Calculated properties

| Compound | Symmetry | Method | Result | lab value |
|---|---|---|---|---|
| CsCl-type RbCl | - | r²SCAN+rVV10 | bulk modulus divided by modulus of rigidity 1.64; v$_l$ 3.52 km s⁻¹; shear sound velocity 2.04 km s⁻¹; mean acoustic wave velocity 2.27 km s⁻¹; Debye temperature (Θ$_D$) 219 K; minimum lattice thermal conductivity 0.45 W/(m K) | RbCl (Fm-3m): longitudinal speed of sound = 3.077 km/s (isotropic speed), Debye temperature = 168 K (298 K, from elastic constants, sound velocities); RbCl (rock salt, Fm-3m): transverse speed of sound = 1.65 km/s (300 K, Hill average of single-crystal elastic constants, resonance) |
| Ti$_3$Ni$_2$Pd$_2$As$_4$ | Pm | r2SCAN meta-GGA | mean Bader atomic volume of titanium 10.3 Å^3; mean Bader atomic volume of nickel 12.3 Å^3; mean Bader atomic volume of palladium 17.8 Å^3; mean Bader atomic volume of arsenic 20.1 Å^3 | - |